Computed values

compound, symmetry, system, method, remark, result, expt.
Co2PtNi2, R3m, +2.4% isotropic strain within the (11-20) plane, GGA-PBEsol, -, N(E) within ~0.2 eV of EF 1.266 states/eV per atom; degree of spin polarisation around EF -72.65 %; max. atomic spin moment ms 1.807 μ_B; total energy per atom referenced to zero strain 18.89 meV per atom; direction-averaged in-plane stress σip (positive for tension) 10.36 GPa, -
Pd, -, -, GGA-PBE, -, N(E) within ~0.2 eV of EF 2.248 states/eV per atom; avg. Fermi velocity vF 2.746 10⁵ m/s; G_VRH 42.11 GPa; Young's modulus (Voigt–Reuss–Hill average) 116.6 GPa; elastic constant C11 200.4 GPa; elastic constant C12 152.9 GPa, "shear modulus 43 GPa (polycrystal), Young's modulus 115 GPa (fcc, 293 K, static), C11 226.51 GPa (single crystal, 220 K), C12 176 GPa (single crystal, 300 K)"
Ag, Fm-3m, -, GGA-PBE, -, N(E) within ~0.2 eV of EF 0.275 states/eV per atom; avg. Fermi velocity vF 13.92 10⁵ m/s, -
PtSSe, C2/m, -, r²SCAN+rVV10, doubtful, N(E) within ~0.2 eV of EF 0.101 states/eV per atom, -